DFT results

| Crystal | Space group | Case | Functional | Remark | Result | experimental value |
|---|---|---|---|---|---|---|
| ZnBe3S2Se2 | R3m | biaxially strained by -3% in the (0001) plane | HSE06+BSE | - | refractive index at 589 nm with excitons 2.481 | - |
| SnCuY3S7 | P63 | - | DFT-PBEsol | without LO-TO splitting | top optical phonon 387 cm⁻¹ | - |
| zinc-blende BP | F-43m | biaxially strained by -3.6% in the (111) plane | DFT-HSE06 | - | calculated band gap 1.68 eV | unstrained BP (F-43m): band gap = 2.0 eV (300 K) |
| In2Hf4CO | P-3m1 | - | DFT-PBEsol | - | bulk modulus 142 GPa | - |
| Pt2TaS3Se3 | P3m1 | -0.8% uniaxial deformation along [1-100] | rVV10 | - | calculated band gap 0.00 eV | - |
| GaZr3 | Pm-3m | constrained to the Zr3Sn lattice | DFT-PBEsol | - | electrons' mean free path at 300 K 4.073 nm | - |
| ordered Ti0.5Hf0.5Ga3 | P4/mmm | - | SOGGA | - | energy of formation -0.43 eV per atom | - |
| CaMg6Sc | P-6m2 | - | r2SCAN-L | - | energy of formation -0.03 eV per atom | - |
| Na2SbO3F | I4mm | - | PBEsol+D3 | - | hole mass (harmonic mean over directions) 1.384 m_e; shear modulus (Hill average) 33.87 GPa; Young's modulus (Hill average) 89.59 GPa; elastic constant C11 162.1 GPa; elastic constant C12 62.53 GPa | - |
| B2NP | P-4m2 | - | vdW-DF2 | without LO-TO splitting | top optical phonon 935 cm⁻¹ | - |
| In3Sc2La | P4/mmm | - | PET-OMat-S (machine-learned potential) | - | lowest optical phonon at the zone centre (negative if imaginary) 69.54 cm⁻¹ | - |
| SrLa2SnO6 | R-3 | -4.5% uniaxial strain along [11-20] | DFT-PBEsol | without LO-TO splitting | top optical phonon 625 cm⁻¹ | - |
| SrLi4Sb2 | R-3m | - | DFT-r2SCAN | - | calculated smallest direct gap 1.927 eV | - |
| Cs2Rb2OBr2 | I4/mmm | - | optB88-vdW | - | shear modulus (Hill average) 7.60 GPa; Young's modulus (Hill average) 20.24 GPa; elastic constant C11 41.86 GPa; elastic constant C12 9.31 GPa; elastic constant C13 9.75 GPa; elastic constant C33 38.19 GPa | - |
| Al4Au4VNb3 | C2/m | - | MACE-MPA-0 (machine-learned potential) | - | shear modulus (Hill average) 52.29 GPa; Young's modulus (Hill average) 140.1 GPa; highest zone-centre vibration of the computed cell 271.4 cm⁻¹; energy of mixing from NbAuAl and VAuAl in the P63/mmc structure -0.224 meV/atom; Poisson's ratio (Hill average) 0.339; longitudinal speed of sound in a polycrystal 4.569 km/s | - |
| Zn2BeS2Se | I-4m2 | - | SOGGA | - | hole mass (harmonic mean over directions) 0.367 m_e; shear modulus (Hill average) 37.59 GPa; Young's modulus (Hill average) 97.65 GPa; elastic constant C11 139.1 GPa; elastic constant C12 37.49 GPa | - |
| Al3Ga2IrSc3 | P-62m | - | DFT-PBEsol | - | calculated band gap 0.00 eV | - |
| AuPd2Sr | R-3m | - | DFT-PBEsol | - | density of states within about 0.2 eV of the Fermi level 0.415 states/eV per atom; mean Fermi velocity 7.106 10⁵ m/s; shear modulus (Hill average) 26.93 GPa; Young's modulus (Hill average) 70.34 GPa; elastic constant C11 176.4 GPa; elastic constant C12 64.27 GPa | - |
| Sc2Ni2Ge | Immm | - | DFT-HSE06 | - | density of states within about 0.2 eV of the Fermi level 0.437 states/eV per atom | - |
| Y6As2PSb3 | C2/m | - | DFT-PBEsol | - | energy of formation -1.39 eV per atom | - |
| AlLi2F5 | P4/mmm | - | PET-MAD-S 1.6+D3(BJ) (machine-learned potential) | without LO-TO splitting | top optical phonon 846 cm⁻¹ | - |
| L12 Al3Ti | - | biaxially strained by +0.5% in the (001) plane | EAM (force field) | - | energy relative to the unstrained cell 0.436 meV/atom; mean in-plane stress, positive in tension 0.830 GPa | - |
| ZnPdSc2 | P4/mmm | - | DFT-HSE06 | - | calculated band gap 0.00 eV | - |
| Sc2PN | P4/mmm | at 1.5 GPa | optB88-vdW | without LO-TO splitting | top optical phonon 452 cm⁻¹ | - |
| Ca2SiTe4 | I-42m | - | DFT-HSE06 | - | calculated band gap 2.18 eV | - |
| AuSr2N | R-3m | - | PET-MAD-S 1.6 (machine-learned potential) | - | volume 24.0 Å³ per atom | AuSr2N (Cmcm): volume = 23.61 Å³/atom (diffraction) |
| ordered Cd0.5Zn0.25Hg0.25Te | Pm | - | DFT (LDA) | - | mean electron mass 0.03 electron masses | - |
| CaLaPdZn2 | Imm2 | +1.2% biaxial strain in the (100) plane | DFT-r2SCAN | - | density of states within about 0.2 eV of the Fermi level 0.662 states/eV per atom; energy relative to the unstrained cell 2.065 meV/atom; mean in-plane stress, positive in tension 1.151 GPa | - |
| hexagonal Y2O3 | P-3m1 | +2.25% uniaxial deformation along [1-100] | DFT-HSE06 | - | calculated band gap 5.68 eV | unstrained Y2O3 (Ia-3): band gap = 5.6 eV (approximate value) |
| Ni2ZnCa2 | Immm | biaxially strained by -0.8% in the (100) plane | HSEsol | - | lowest optical phonon at the zone centre (negative if imaginary) 113.2 cm⁻¹ | - |
| Cu3Ir4Pb2 | P-3m1 | - | BLYP | doubtful: it relaxed to a cell whose proportions differ from the given one's by over 8% | density of states within about 0.2 eV of the Fermi level 0.696 states/eV per atom | - |
| ordered Ga1.5Al1.5BAs4 | R3m | - | DFT-PBEsol | - | bulk modulus 79 GPa | - |